{"formula": "WPb2O5", "sg": "P21/c", "xc": "HISS", "computed band gap by HISS [eV]": 4.32, "computed excess of the least direct gap over the band gap by HISS [eV]": 0.04, "measured": "WPb2O5 (C2/m): optical gap 3.9 eV (at an unstated temperature, by ultraviolet and visible reflectance, on a powder)"}